Simulation summary

* FeCo (Cmmm), (010) surface, 8.0 Å film: PBEsol work function φ 5.06 eV
* K3SbS4 (I-43m), (001) surface, 19.2 Å film: PBEsol IP 5.80 eV
* CsRbTeBr6 (F-43m): PET-OMAD-S (machine-learned potential) Hill-averaged shear modulus GH 4.81 GPa, modulus of elasticity (Hill average) 12.78 GPa, largest normal-mode wavenumber at the simulation cell's Brillouin-zone center 194.3 cm-1, ΔE_mix vs. Fm3̄m Rb₂TeBr₆ and Fm3̄m Cs₂TeBr₆ 0.758 meV/atom, ν (Hill average) 0.329, aggregate compressional wave velocity VP 2.077 km s⁻¹
* AlRu₂Ta (P4/mmm), (110) surface, 6.6 Å film: PET-MAD-S 1.6 (machine-learned potential) surface formation energy 2.78 J m-2
* NiMoSi (F4̄3m), (110) surface, 7.8 Å film: BLYP (remark: doubtful: it includes the strain energy of another functional's geometry) surface formation energy 1.21 J m-2
* ordered In₀.₅GaAl₀.₅O₃ (R3): PBE ΔE_mix vs. R3 In₃AlO₆ and R3 Ga₃AlO₆ 15.36 meV/atom
* 2H-tungsten disulfide (P6₃/mmc), two-dimensional structure, 3 layers: LAK IP 5.41 eV [lab value: WS2 (R3m): ionisation energy 5.74 eV (film, 1 layer)]
* L12 Pd3Fe (Pm-3m), (111) surface, 4.4 Å film: MEAM (force field) surface formation energy 1.77 J m-2
* Y₃Au₃SeS₅ (R3): PBE mass per unit volume 6.031 g/cm^3, mean distance to the closest neighbouring atom 2.599 Å, unit-cell edge length a 7.734 Å, unit-cell parameter c 17.49 Å, mean S–neighbor distance (4 nearest neighbors) 2.639 Å, mean Se–neighbor distance (4 nearest neighbors) 2.736 Å
* PtNi, (100)-oriented slab, about 9 Å thick ({111} on the underlying cubic axes), with Pd for the outermost Pt: LDA density of electronic states g(E) within roughly 0.2 eV on either side of the Fermi level 1.776 states/eV per atom, near-EF spin polarization -59.90 %, maximum local spin moment 0.803 μB
* wurtz-stannite SnCdLi₂S₄: PET-OMAD-S (machine-learned potential) E_form -0.87 eV/atom
* Sc₂Lu₃N₅ (R3̄m): PET-MAD-S 1.6 (machine-learned potential) Hill-averaged shear modulus GH 156.1 GPa, modulus of elasticity (Hill average) 361.6 GPa, second-order elastic constant C11 379.0 GPa, second-order elastic constant C12 72.73 GPa, second-order elastic constant C13 72.81 GPa, second-order elastic constant C33 392.4 GPa
* ordered Mg₀.₂₅Zn₀.₇₅F₂ (Immm), V_Zn× center (site 1 of 2), 36-atom cell, from the pure elements: r²SCAN formation energy 8.98 eV
* Sn₃SSe₅, two-dimensional structure: PBEsol (remark: doubtful) IP 6.10 eV
* WTiO₄ (Pc): MACE-MPA-0 (machine-learned potential) Hill-averaged shear modulus GH 52.19 GPa, modulus of elasticity (Hill average) 138.5 GPa, largest normal-mode wavenumber at the simulation cell's Brillouin-zone center 601.1 cm-1, ν (Hill average) 0.327, aggregate compressional wave velocity VP 5.177 km s⁻¹, shear sound speed (polycrystalline) 2.624 km s⁻¹
* ordered In₀.₂₅Ga₀.₇₅P (R3m), V_P× center (site 1 of 4), 32-atom cell: PBE average outward displacement of the defect's nearest neighbors -0.068 Å, maximum displacement of a host atom from its unrelaxed position 0.321 Å
* Mg2CdZnS4 (R3m), neutral Mg-on-Zn antisite, 32-atom cell, from the pure elements: PBEsol formation energy -1.30 eV
* wurtzite aluminum arsenide (P6₃mc), (112̄0) surface, 4.0 Å film: PBE surface formation energy 0.55 J m-2
* elpasolite ScKCs₂Cl₆ (Fm3̄m), (110) surface, 11.7 Å film: LDA E_vac − E_CBM 3.20 eV
* AlMoTi₂ (Fm3̄m), Mo_Al× center, 32-atom cell, from the pure elements: MACE-MPA-0 (machine-learned potential) formation energy 1.01 eV
* GeSb₂S₄ (R3m), V_S× center (site 4 of 4), 28-atom cell, from the pure elements: r2SCAN+rVV10 (remark: doubtful: it includes the strain energy of another functional's geometry) formation energy 1.65 eV
* silicon carbide (P3m1), Siᵢ× center, 40-atom cell: PBEsol (remark: doubtful) total magnetization of the cell 0.211 μB, maximum local spin moment 0.002 μB
* WNbS₂Se₂ (P3m1): PBE+D3(BJ) unit-cell edge length a 3.288 Å, unit-cell parameter c 12.32 Å
* ordered GaP₀.₆As₀.₄ (Cm), V_As× center (site 2 of 2), 30-atom cell: PBEsol (remark: doubtful) total magnetization of the cell 0.105 μB, maximum local spin moment 0.015 μB
* NbTa₂C₃ (C2/m), S_C center (site 2 of 2), 1 in 15: PBEsol density of electronic states g(E) within roughly 0.4 eV on either side of the Fermi level 0.346 states/eV per atom
* ordered Sc₀.₅Al₀.₅B₅N₆ (Imm2): r²SCAN (remark: doubtful: it includes the strain energy of another functional's geometry) ΔE_mix vs. P6̄2m AlB₅N₆ and P6̄2m ScB₅N₆ 18.15 meV/atom
* Ag2InGaSe4 (I-4), (100) surface, 12.0 Å film: r²SCAN IP 5.89 eV
* stishovite (SiO2) (P42/mnm), (100) surface, 8.5 Å film: LDA surface formation energy 1.74 J m-2 [lab value: SiO2 (amorphous): mean surface energy 0.26 J/m² (296 K, total surface energy, anhydrous, heat of solution)]
* WMo3N4 (P-6m2), C substituting for N (next to 6 Mo), 1 in 16: LDA density of electronic states g(E) within roughly 0.4 eV on either side of the Fermi level 0.383 states/eV per atom
* ordered W₀.₅Mo₀.₅S₂, Bi_Mo center in a sheet, 16.7% Bi: PBEsol z_max − z_min of the atomic positions 3.163 Å, mean dopant–neighbour distance over the 6 closest atoms 2.676 Å, per-atom area change ΔA/A0 5.032 %
* SnPb₄Se₅ (R3̄m), (010) surface, 8.6 Å film: PBE (remark: doubtful: it includes the strain energy of another functional's geometry) surface formation energy 0.24 J m-2
* Ga₄In₂As₅N (Cm): PBE+D3 calculated bandgap 0.00 eV